monoclinic ordered Cd₀.₂₅Zn₀.₇₅Te₀.₂₅Se₀.₇₅ (space group Pm, no. 6)
functional: HSE06
computed energy band gap: 1.72 eV

BiSc3In2N6 (space group P3m1)
functional: LDA
V/N: 12.2 Å³ per atom

cubic SrCu₅ (space group F-43m, no. 216)
functional: WC
V/N: 14.7 Å³ per atom
observed: SrCu5 (P6/mmm): volume 16.21 Å³/atom (diffraction)

monoclinic LiCuGa₂Se₃S (space group Cm, no. 8)
functional: r2SCAN
remark: doubtful
harmonic mean of the directional hole effective masses: 0.516 m_e

Li2HfWO6 (space group R-3)
functional: vdW-DF3-opt2
computed energy band gap: 2.85 eV

Al2GeS (space group I-42d), -1.5% biaxial strain in the (110) plane, other dimensions held
functional: PBE0+SOC
computed energy band gap: 2.35 eV

Al4P2BiSb (space group P-4m2)
functional: HISS
V/N: 24.8 Å³ per atom

Ba2CN2F2 (space group P-3m1), on the lattice of Sr2CN2F2
functional: B1WC
computed energy band gap: 5.27 eV

orthorhombic Rb₂PtO₂ (space group Immm, no. 71)
functional: PBEsol
bulk modulus: 61 GPa

tetragonal YHfZn₄ (space group P4/mmm, no. 123)
functional: r2SCAN
density of electronic states g(E) within roughly 0.2 eV on either side of the Fermi level: 0.535 states/eV per atom
intraband plasma frequency ωp (isotropic average): 5.136 eV
ħω_p,ab: 5.399 eV
unscreened plasma frequency along c: 4.566 eV
orientation-averaged ρλ product: 11.31 10⁻¹⁶ Ω m²
ρλ perpendicular to the c-axis: 10.21 10⁻¹⁶ Ω m²

monoclinic BaTeF₆ (space group C2/m, no. 12)
functional: PBEsol
E_form: -2.76 eV atom⁻¹

MgMnTeO6 (space group P312)
functional: r2SCAN
remark: not the ground state; without LO-TO splitting
top zone-centre optical mode: 700 cm^-1

monoclinic CaP₂ (space group P2₁/m, no. 11)
functional: MACE-MPA-0 (machine-learned potential)
V/N: 20.6 Å³ per atom

KLu2NbO6 (space group C2/m)
functional: HSE06
computed energy band gap: 5.09 eV

CaPdF6 (space group Fm-3m)
functional: HLE17
computed energy band gap: 2.42 eV

monoclinic CuNbO₃ (space group C2/m, no. 12), +2% biaxial (001) strain at constant perpendicular cell length
functional: MACE-MPA-0+D3(BJ) (machine-learned potential)
E(ε) − E(0): 4.743 meV atom⁻¹
average in-plane normal stress (+ tensile, − compressive): 2.740 GPa

orthorhombic ordered Cs₀.₅Rb₀.₅Li₂As₀.₅P₀.₅ (space group Pmm2, no. 25)
functional: r2SCAN
frequency of the lowest Γ-point optical mode (negative values denote imaginary frequencies): 38.15 cm^-1

L12 AgCu₃ (space group Pm-3m, no. 221)
functional: LAK
E_form: 0.11 eV atom⁻¹

tetragonal Sr₂Fe₂OS₂Br₂ (space group I4/mmm, no. 139)
functional: MACE-MPA-0 (machine-learned potential)
V/N: 22.1 Å³ per atom

GaPbIO6 (space group P312), +0.5% biaxial strain in the (0001) plane
functional: TASK
computed minimum direct energy gap: 3.148 eV

orthorhombic ordered KCuSe₀.₇₅S₀.₂₅ (space group Imm2, no. 44)
functional: r2SCAN
harmonic mean of the directional hole effective masses: 0.254 m_e
maximum zone-centre phonon frequency ω_max of the modelled cell: 276.8 cm^-1
alloy formation enthalpy from the P63/mmc parent compounds KCuSe and KCuS: 4.075 meV atom⁻¹

triclinic MnPSe₄ (space group P-1, no. 2)
functional: rVV10
V/N: 21.8 Å³ per atom

rhombohedral Au₃TaSSe₃ (space group R3m, no. 160)
functional: MACE-MPA-0+D3(BJ) (machine-learned potential)
E_form: -0.26 eV atom⁻¹

tetragonal YCuIn₅ (space group P4/mmm, no. 123)
functional: HSE06
computed energy band gap: 0.00 eV